rhombohedral Na₃Ag₃Sb₂ (R-3m, No. 166) by PBEsol -> volume per atom 25.0 Å³/atom
CdO (Fm-3m), +2.4% biaxial strain in the (001) plane by r2SCAN -> volume per atom 13.3 Å³/atom [experiment: unstrained CdO (Fm-3m): volume 12.94 Å³/atom (diffraction)]
monoclinic BaAg₂SiS₂Te₂ (C2, No. 5) by LDA -> volume per atom 25.1 Å³/atom
cubic ZnZr₃O (Pm-3m, No. 221) by HSE12 -> volume per atom 17.1 Å³/atom
orthorhombic Ti₂TaCu₃ (Pmmm, No. 47) by PBEsol -> volume per atom 14.0 Å³/atom
CoSb2-type iridium pernitride, -2.4% (010) biaxial strain by r2SCAN -> volume per atom 8.8 Å³/atom
HfTiSe4 (P2/m) by vdW-DF2 -> volume per atom 26.5 Å³/atom
orthorhombic Cr₂W (Fmmm, No. 69) by SevenNet-0 (machine-learned potential) -> volume per atom 13.3 Å³/atom